DFT results

r²SCAN gives RbZr2N3 (P-3m1) a cell volume per atom of 14.8 Å³ per atom.

GGA-PBEsol gives orthorhombic LiCa₂Ge₃ (Fmmm, No. 69) a cell volume per atom of 21.6 Å³ per atom. When LiCa2Ge3 (Pnnm) is measured, the volume is 22.54 Å³/atom (diffraction).

r2SCANh predicts that Ca7Ta16TeO48 (I-42m) has a cell volume per atom of 12.9 Å³ per atom.

r2SCAN+U predicts that monoclinic MnTi₃O₈ (C2/m, No. 12) has a cell volume per atom of 12.5 Å³ per atom.